crystal	symmetry	case	theory	remark	result	experiment
Ti2NbVSi8	C222, no. 21	-	MACE-MPA-0 (machine-learned potential)	-	E_form -0.54 eV/atom	-
ordered Ni2Ge0.5Si0.5 (100)	Pmn2_1, no. 31	film thickness 3.7 Å	GGA-PBEsol	-	D(E) averaged from about 0.2 eV below to about 0.2 eV above EF 0.994 states/eV per atom	-
CaFe2PAs (100)	I4mm, no. 107	film thickness 5.7 Å	DFT-LDA	doubtful	average nearest-neighbor distance 2.319 Å; slab thickness d between the centres of the outermost atoms 4.063 Å; separation of the closest pair of atoms 2.080 Å	-
petříčekite (CuSe2)	-	-	PET-MAD-S 1.6 (machine-learned potential)	-	E_form -0.14 eV/atom	formation enthalpy = -43.1 kJ/mol (at 298 K, by calorimetry)